Calculated properties

Crystal  Symmetry  Functional  Remark  Result  observed
GaFeK2O4  P1, no. 1  r²SCAN+rVV10  -  mean atomic volume 15.2 Å³ per atom  -
Cr2H5  C2/c  r2SCAN  -  D_calc 3.38 g cm⁻³; cohesive energy 2.57 eV atom⁻¹  -
MnKS2  I-4m2, no. 119  r2SCAN  -  magnetic moment per atom 1.00 μ_B/atom  -
MnNa3S4  P-42_1c, no. 114  r2SCAN  -  calculated smallest direct gap 0.96 eV  -
ordered Cs0.5Li0.5Br  P4/nmm, no. 129  r2SCAN  -  r2SCAN high-frequency relative permittivity 2.79  -
PH3F2  P6_3/mmc, no. 194  r²SCAN+D4  -  D_calc 1.84 g cm⁻³  -
CrOBr  Pmmn  r²SCAN+U  -  mean atomic volume 18.1 Å³ per atom  volume 17.40 Å³/atom (diffraction)
TiNaCs2F6  Fm-3m, no. 225  HSE06  -  calculated bandgap energy 3.31 eV  -
SnV2O5  Pmmn  r²SCAN+rVV10  -  mean atomic volume 12.4 Å³ per atom  -
RuUSb2  P4/nmm, no. 129  r2SCAN  -  calculated bandgap energy 0.00 eV  -
AgInTe2  I-42d  r2SCAN  -  mean atomic volume 34.1 Å³ per atom  volume 33.02 Å³/atom (diffraction)
CeOBr2  P63/mmc  r²SCAN+rVV10  -  D_calc 5.59 g cm⁻³; decomposition energy (negative if stable) -17 meV/atom; cohesive energy 5.07 eV atom⁻¹  -
NbTa2B3S2  P3m1, no. 156  r²SCAN+rVV10  -  D_calc 8.43 g cm⁻³; cohesive energy 7.03 eV atom⁻¹  -
Cd2Mn5Fe2S10  P1  r²SCAN+rVV10  -  formation energy per atom -0.85 eV atom⁻¹  -
Pt3GdSi  P4mm, no. 99  r2SCAN  the magnetic order is undecided  largest site-resolved magnetic moment 7.04 μ_B; volume magnetization μ_0M 0.00 T; unsigned degree of spin polarisation at E_F 0.0 %; min(E_non-FM) − E_FM -1 meV per magnetic atom  -
V5NiSe8  P2_1/m, no. 11  PBEsol  -  mean atomic volume 18.3 Å³ per atom  -
MnLa2NaS5  I4/mcm, no. 140  r2SCAN  -  largest site-resolved magnetic moment 3.55 μ_B; volume magnetization μ_0M 0.21 T; unsigned degree of spin polarisation at E_F 100 %; min(E_non-FM) − E_FM 7 meV per magnetic atom  -
TiTc2Ga  Fm-3m  r2SCAN  -  magnetic moment per atom 0.00 μ_B/atom  -
PtV  P4/mmm, no. 123  PBE  -  magnetic moment per atom 0.00 μ_B/atom  -
MoCuCsSe4  I-4, no. 82  r2SCAN  -  magnetic moment per atom 0.00 μ_B/atom  -
alpha-cadmium sulfate  Pmn2_1, no. 31  r²SCAN+rVV10  -  bulk elastic modulus 80 GPa  -
PtK2C2  P-3m1, no. 164  r²SCAN+rVV10  -  mean atomic volume 23.2 Å³ per atom  -
ZrPCl  P63mc  PBE  -  D_calc 3.11 g cm⁻³; decomposition energy (negative if stable) 340 meV/atom; cohesive energy 4.87 eV atom⁻¹  -
CsRbTe3  Cmc21  r²SCAN+rVV10  -  mean atomic volume 42.7 Å³ per atom  -
CaSiF6 (calcium hexafluorosilicate)  Fm-3m, no. 225  r2SCAN  -  D_calc 2.48 g cm⁻³; decomposition energy (negative if stable) -60 meV/atom; cohesive energy 5.27 eV atom⁻¹  CaSiF6 (tetragonal): density 2.662 g/cm³
chalcopyrite manganese silicon phosphide  -  r²SCAN+rVV10  -  calculated bandgap energy 1.30 eV  -
tetragonal CsAuI3 perovskite  I4/mmm  mBJ  -  calculated mBJ band gap 0.43 eV  band gap 1.06 eV (powder, optical absorption edge)
PdHf2Te2  I4/mmm  r²SCAN+rVV10  -  mean atomic volume 23.2 Å³ per atom  -
CaBa5  P6_3/mmc, no. 194  r2SCAN  -  formation energy per atom 0.00 eV atom⁻¹  -
SrPb2(PF6)F5  P1  r2SCAN  -  mean atomic volume 15.5 Å³ per atom  -
LuBiTe2S  R3m  r²SCAN+D4  -  formation energy per atom -1.03 eV atom⁻¹  -
NaYSi2O8H4  P1, no. 1  HSE06  -  formation energy per atom -2.25 eV atom⁻¹  -